{"formula": "KBa2IO6", "sg": "P21/c", "xc": "DFT (PBE)", "E_form [eV per atom]": -1.7}
{"formula": "TlMnO(OH)3", "sg": "C2", "xc": "r2SCAN+rVV10", "E_form [eV per atom]": -1.3}
{"formula": "Li4Fe3VO8", "sg": "P1", "xc": "r2SCAN+U", "E_form [eV per atom]": -2.0}
{"formula": "CsTlO2", "sg": "R-3m", "xc": "r2SCAN+rVV10", "E_form [eV per atom]": -1.1}
{"formula": "TbAgIn", "sg": "P63/mmc", "xc": "r2SCAN meta-GGA", "E_form [eV per atom]": -0.5}
{"formula": "α-CsHF2", "xc": "DFT (PBE)", "E_form [eV per atom]": -2.3, "measured": "formation enthalpy -923.8 kJ/mol, or -2.394 eV/atom (single crystal, 298 K)"}
{"formula": "K3Si5B11", "sg": "Cm", "xc": "r2SCAN+rVV10", "E_form [eV per atom]": 0.0}
{"formula": "ThTi2N4", "sg": "Pmmn", "xc": "r2SCAN meta-GGA", "E_form [eV per atom]": -1.7}
{"formula": "CsBeHBr2", "sg": "P212121", "xc": "r2SCAN+rVV10", "E_form [eV per atom]": -1.2}
{"formula": "AgMnF3", "sg": "P63/mmc", "xc": "r2SCAN+U", "E_form [eV per atom]": -2.1}
{"formula": "NpRu", "sg": "Pm-3m", "xc": "DFT (PBE)", "E_form [eV per atom]": 0.0}
{"formula": "CrSb", "sg": "P4/nmm", "xc": "r2SCAN meta-GGA", "E_form [eV per atom]": 0.0, "measured": "CrSb (P63/mmc): formation enthalpy -5.999 kJ/mol (powder, 298 K, high-temperature direct synthesis calorimetry)"}
{"formula": "WMnFeB2", "sg": "Imm2", "xc": "r2SCAN meta-GGA", "E_form [eV per atom]": -0.3}
{"formula": "Cu2TeSe3", "sg": "P63cm", "xc": "r2SCAN+rVV10", "E_form [eV per atom]": 0.0}
{"formula": "LaH(CN2)", "sg": "P21/m", "xc": "DFT (PBEsol)", "E_form [eV per atom]": -0.8}
{"formula": "EuCoIrAs2", "sg": "I-4m2", "xc": "r2SCAN meta-GGA", "E_form [eV per atom]": -0.7}